With HSE06+D3, we obtain for Cd(NH3)2Br2 (Cmm2) a computed energy band gap of 4.6 eV.
Calculations on BaSn2I6 (P-31m) with DD-r2SCANH with spin-orbit coupling yield a computed energy band gap of 3.4 eV.
With GW (G0W0 from r2SCAN), we obtain for InTeI (P3m1) (start: r²SCAN) a computed energy band gap of 2.4 eV.
Calculations on La2BePdO6 (R-3) with DD-r2SCANH with spin-orbit coupling yield a computed energy band gap of 3.0 eV.
With r2SCAN+rVV10, we obtain for gallium selenide (C2/m) a computed energy band gap of 1.5 eV. In the lab, GaSe (P-6m2) shows a band gap of 2.1 eV (10 K, indirect gap).
With HSE06, we obtain for NaCd2SbTe (P-3m1) a computed energy band gap of 0.7 eV.
With HSE06, we obtain for NiHfS2Br2 (R-3m) a computed energy band gap of 2.1 eV.
With DD-r2SCANH with spin-orbit coupling, we obtain for Sr2TaSbO6 (P21/c) a computed energy band gap of 2.9 eV.
With r2SCAN, we obtain for potassium hydrosulfide (R3m) a computed energy band gap of 3.9 eV.
With r2SCAN, we obtain for Ca5Ga2As6 (Pbam) a computed energy band gap of 0.4 eV.
Calculations on CaCoO3 (Imma) with r2SCAN yield a computed energy band gap of 0.0 eV.
With r2SCAN, we obtain for cubic NaWO3 a computed energy band gap of 0.0 eV.
Calculations on AgCd(NO2)3 (R3) with r2SCAN yield a computed energy band gap of 2.4 eV.
With r2SCAN, we obtain for DyNiSb (F-43m) (remark: 4f levels left out) a computed energy band gap of 0.4 eV. Measurements on it find a band gap of 0.13 eV (quoted experiment).
With HSE06, we obtain for chalcopyrite cadmium tin arsenide a computed energy band gap of 0.3 eV. When CdSnAs2 (I-42d) is measured, the band gap is 0.26 eV (chalcopyrite, 298 K).
Calculations on KTeSe (I-42d) with HSE06 yield a computed energy band gap of 1.6 eV.
With HSE06, we obtain for alpha-sodium hexafluoroarsenate a computed energy band gap of 8.3 eV.
With HSE06, we obtain for TiSiO4 (I-4) a computed energy band gap of 5.9 eV.
With HSE06, we obtain for AsPS3 (R3m) a computed energy band gap of 1.1 eV.
Calculations on BiSbAs (P3m1) with r2SCAN+rVV10 yield a computed energy band gap of 0.0 eV.
With HSE06, we obtain for SrPbBr2F2 (P4mm) a computed energy band gap of 4.3 eV.
With HSE06, we obtain for BaZn2Cl6 (P2) a computed energy band gap of 5.9 eV.
Calculations on CaAl2P2 (R-3m) with HSE06 yield a computed energy band gap of 0.8 eV.
Calculations on sodium trititanate (P21/m) with r2SCAN yield a computed energy band gap of 3.6 eV. In the lab, it shows an optical gap of 3.7 eV (pristine, undoped, UV-vis diffuse reflectance).